First-principles data

With PET-OMAD-S (machine-learned potential), we obtain for Heusler SnNi2Hf (remark: without LO-TO splitting) a top optical phonon of 173 cm⁻¹.

With GGA-PBEsol, we obtain for rutile-type RhO2 (remark: without LO-TO splitting) a top optical phonon of 738 cm⁻¹.

With GGA-PBEsol, we obtain for half-Heusler PdMgSb in F-43m, #216 (remark: without LO-TO splitting) a top optical phonon of 226 cm⁻¹.

Calculations on AlBP2 in P-4m2, #115 (-2.25% biaxial strain in the (110) plane, other dimensions held) with GGA-PBE (remark: without LO-TO splitting) yield a top optical phonon of 683 cm⁻¹.

With PET-OMat-S (machine-learned potential), we obtain for Al2InNAs2 in I-4m2, #119 (remark: without LO-TO splitting) a top optical phonon of 434 cm⁻¹.

With GGA-PBEsol, we obtain for RhNiAl2 in P4/mmm (remark: without LO-TO splitting) a top optical phonon of 402 cm⁻¹.

Calculations on Mg2BaSb2 in P-3m1, #164 (+1.6% biaxial strain in the (0001) plane) with GGA-PBEsol (remark: without LO-TO splitting) yield a top optical phonon of 235 cm⁻¹.

Calculations on Ti2Ni in P-3m1, #164 with MACE-MPA-0 (machine-learned potential) (remark: without LO-TO splitting) yield a top optical phonon of 240 cm⁻¹.

With WC, we obtain for hexagonal diamond Si (+0.75% shear strain between [1-100] and [11-20]) (remark: without LO-TO splitting) a top optical phonon of 512 cm⁻¹. In the lab, unstrained Si (4-layer polytype, P63/mmc) shows a highest zone-centre phonon of 516 cm⁻¹ (powder, Raman at room temperature).

With GGA-PBEsol, we obtain for antifluorite Na2Se in Fm-3m, #225 (+0.5% biaxial strain in the (111) plane) (remark: without LO-TO splitting) a top optical phonon of 176 cm⁻¹.

With GGA-PBEsol, we obtain for TiTaNbAl5 in P4/mmm (remark: without LO-TO splitting) a top optical phonon of 333 cm⁻¹.

Calculations on CsCl-type TlY in Pm-3m, #221 with PET-OMAD-S (machine-learned potential) (remark: without LO-TO splitting) yield a top optical phonon of 103 cm⁻¹.

Calculations on B2 YRh in Pm-3m with PET-OMAD-S (machine-learned potential) (remark: without LO-TO splitting) yield a top optical phonon of 148 cm⁻¹.

Calculations on NaN3 in R-3m, #166 with PET-OMAD-S (machine-learned potential) (remark: without LO-TO splitting) yield a top optical phonon of 2196 cm⁻¹.

Calculations on NbAlO4 in C2/c, #15 with GGA-PBEsol (remark: without LO-TO splitting) yield a top optical phonon of 780 cm⁻¹.

Calculations on Lu in P63/mmc (at 2 GPa) with r²SCAN (remark: without LO-TO splitting) yield a top optical phonon of 136 cm⁻¹.

With GGA-PBEsol, we obtain for Pt2Si3 in P-3m1, #164 (remark: without LO-TO splitting) a top optical phonon of 320 cm⁻¹.

Calculations on alpha-Zr in P63/mmc, #194 with PET-OMAD-S (machine-learned potential) (remark: without LO-TO splitting) yield a top optical phonon of 161 cm⁻¹.

With GGA-PBEsol, we obtain for TiSiC2 in P-4m2, #115 (remark: without LO-TO splitting) a top optical phonon of 807 cm⁻¹.

With GGA-PBEsol, we obtain for La2O2Te in I4/mmm, #139 (+1.5% biaxial strain in the (001) plane) (remark: without LO-TO splitting) a top optical phonon of 401 cm⁻¹.

With PET-MAD-S 1.6 (machine-learned potential), we obtain for zinc-blende CdTe in F-43m (-2% biaxial strain in the (001) plane) (remark: without LO-TO splitting) a top optical phonon of 142 cm⁻¹. When unstrained CdTe (F-43m) is measured, the highest zone-centre phonon is 141 cm⁻¹ (Raman scattering).

Calculations on PtRu5 in R32, #155 with r²SCAN (remark: without LO-TO splitting) yield a top optical phonon of 242 cm⁻¹.

With GGA-PBEsol, we obtain for PtCuAl in Imm2 (remark: without LO-TO splitting) a top optical phonon of 286 cm⁻¹.

Calculations on NbTiN2 in P-6m2 with GGA-PBEsol (remark: without LO-TO splitting) yield a top optical phonon of 686 cm⁻¹.